Calculated properties

Crystal, Symmetry, Case, Theory, Remark, Result, measured
AgInSn3, #12, -, HSE06, -, computed band-gap energy 0.00 eV, -
Al3PAs2, #119, "neutral aluminum vacancy defect (next to 4 As), 30-atom host supercell", PBEsol, doubtful, reflectivity at 589 nm 24.77 %; optical constant n at 589 nm 2.961; extinction coefficient k at 589 nm 0.235; optical constant n at 193 nm 1.095; extinction coefficient k at 193 nm 2.511, -
SrPd2ZnGa, #119, "neutral oxygen in an interstitial position, supercell size: 25 atoms, reference: pure elements", OFR2, doubtful: it includes the strain energy of another functional's geometry, formation energy E_f -2.49 eV, -
La2NiCuO6, R-3, -, PBEsol, without LO-TO splitting, ω_max(Γ) 610 cm^-1, -
rock-salt USb(110) surface, -, 8.6 Å thick film, PBEsol+SOC, -, WF 3.81 eV, -
InTaO4(100) surface, #65, 6.8 Å thick film, PBEsol, -, specific surface energy 1.66 J/m^2, -
CoGe2, #12, -, HSE06, -, electronic DOS in a window of about ±0.2 eV centered on the Fermi energy 0.342 states/eV per atom, -
GdAlO3, #167, "neutral gadolinium antisite on the aluminum site, supercell size: 40 atoms, reference: pure elements", r2SCAN, -, formation energy E_f 3.40 eV, -
Ca5Pt2(001) surface, #15, 11.2 Å thick film, r2SCAN, -, electronic DOS in a window of about ±0.2 eV centered on the Fermi energy 0.487 states/eV per atom, -
Y3MnAl3Ge2, #189, "neutral yttrium vacancy defect, 27-atom host supercell", r2SCAN, not the ground state; doubtful, total magnetic moment per cell 7.49 μB, -
LaGaSe2, #26, -, MS0, doubtful: it includes the strain energy of another functional's geometry, enthalpy of formation -1.45 eV/atom, -
M-TbTaO4(010) surface, -, 5.5 Å thick film, HSE06, doubtful, computed band-gap energy 5.57 eV, bulk TbTaO4 (C2/c): band gap 4.0 eV (optical transmittance)
AgCd2GaSe4, #8, -, HSE06, -, minimum distance between any two atoms 2.373 angstrom, -
Fe7InCN, #216, -, r2SCAN, -, crystallographic density D_x 7.635 g/cm^3; mean distance to the closest neighbouring atom 2.093 angstrom; lattice constant a 7.734 angstrom; mean interatomic distance between nitrogen and its 6 nearest neighbouring atoms 1.932 angstrom; mean interatomic distance between carbon and its 6 nearest neighbouring atoms 1.935 angstrom, -
Hf2PdSi2, C2/m, -, PBEsol, without LO-TO splitting, ω_max(Γ) 465 cm^-1, -
KIrS2, #160, "arsenic on the sulfur site (site 1 of 2), 1-in-14 replacement", PBEsol, -, substitution energy 1.51 eV, -
wurtzite InP, -, "niobium on the indium site, 1-in-18 replacement", HSE06, -, lattice constant a 4.164 angstrom; lattice parameter c 6.822 angstrom; average of the 4 shortest interatomic distances from the doping site 2.487 angstrom; relative change in mean atomic volume -0.293 %, -
BaCa2Br6, #162, -, HSEsol, -, computed E_g^dir 5.749 eV, -
RbBrCl2, #166, "tellurium on the bromine site, 1-in-12 replacement", r2SCAN, -, substitution energy 0.88 eV, -
InSb4Te7, P-3m1, "neutral In-on-Sb antisite (site 1 of 2), 36-atom cell, from the pure elements", PET-MAD-S 1.6 (machine-learned potential), doubtful: it includes the strain energy of another functional's geometry, formation energy E_f -0.83 eV, -
HPb2PF10, #2, "antimony on the lead site, 1-in-4 replacement", DD-RSH-CAM, -, computed ε(lowest unoccupied) − ε(highest occupied) 4.502 eV; total magnetic moment per cell 1 μB, -
Sc2Zn3Si, #69, -, HSE06, -, enthalpy of formation -0.48 eV/atom, -
Cd3Zn3Se2Te4, P3m1, "Ga substituting for Cd (site 1 of 3), 1 in 12", r2SCAN, -, lattice constant a 4.365 angstrom; lattice parameter c 21.65 angstrom; average of the 4 shortest interatomic distances from the doping site 2.648 angstrom; relative change in mean atomic volume -0.098 %, -
ZrTi5C6, P-3m1, -, r2SCAN, -, electronic DOS in a window of about ±0.4 eV centered on the Fermi energy 0.142 states/eV per atom, -